DFT results

Formula, Space group, System, Theory, Remark, Result, measured
CsSnAs3O6, R3, -, G0W0 from r2SCAN (with r2SCAN's spin-orbit coupling added), -, minimum vertical band gap from one-shot GW with spin-orbit coupling 5.55 eV; calculated difference between the direct and fundamental band gaps (G0W0+SOC) 0.05 eV, -
cotunnite (PbCl2), Pnma, "temperature: 300, carriers: holes, doping: 19", strained cells' stresses (r2SCAN+rVV10), -, longitudinal modulus M passed to AMSET 50 GPa, -
BiSeI, "Pnma, #62", -, HSE06 hybrid DFT, -, calculated minimum direct band gap 2.20 eV, "BiSeI (Pnma): smallest direct gap 1.39 eV (film, room-temperature photoluminescence peak)"
La7Pt3, P63mc, -, r2SCAN meta-GGA, -, crystal density 8.43 g/cm3; E_hull (compound itself excluded from the hull) -22 meV/atom; cohesive energy per atom 5.30 eV atom⁻¹; DOS at the Fermi level 0.99 per eV per atom, -
LiCuCN2, "Pccm, #49", -, r2SCAN meta-GGA, -, crystal density 2.90 g/cm3; E_hull (compound itself excluded from the hull) 210 meV/atom; cohesive energy per atom 4.71 eV atom⁻¹, -
RuSeS, "P213, #198", -, r2SCAN meta-GGA, -, calculated E_gap 0.64 eV, -
SrNdBi6, Fm-3m, -, r2SCAN+rVV10, 4f moments left out, magnetic moment 0.00 μB/atom, -
Hg2BeI2Br4, C222, -, rev-vdW-DF2, -, mean atomic volume 34.1 Å^3/atom, -
yttrium telluride Y3Te4, "Pm-3m, #221", -, r2SCAN+rVV10, -, mean atomic volume 32.5 Å^3/atom, -
ZrICl, "P3m1, #156", -, r2SCAN+rVV10, -, crystal density 5.39 g/cm3; E_hull (compound itself excluded from the hull) 225 meV/atom; cohesive energy per atom 4.23 eV atom⁻¹; DOS at the Fermi level 0.41 per eV per atom, -
intermetallic Y2PtAg, "Fm-3m, #225", "wavelength: 633, thickness: 10", DFT (PBEsol), -, "minimum principal-axis plasma energy ħω_p,min 5.13 eV; reflectance at 633 nm 44 %; localized surface plasmon resonance quality factor −ε_1/ε_2 at 633 nm 0.50; CIELAB lightness 65; color coordinate a* 4; color coordinate b* 9", -
ThOS, "P4/nmm, #129", -, r2SCAN meta-GGA, -, hole effective mass in the heaviest direction 0.98 m_e; splitting between the top two valence bands at the VBM 0.02 eV; minimum CB to CB+1 separation ΔE_min around the CBM 1.26 eV; closest approach in energy of the top valence band to the next lower band around the VBM 0.00 eV, -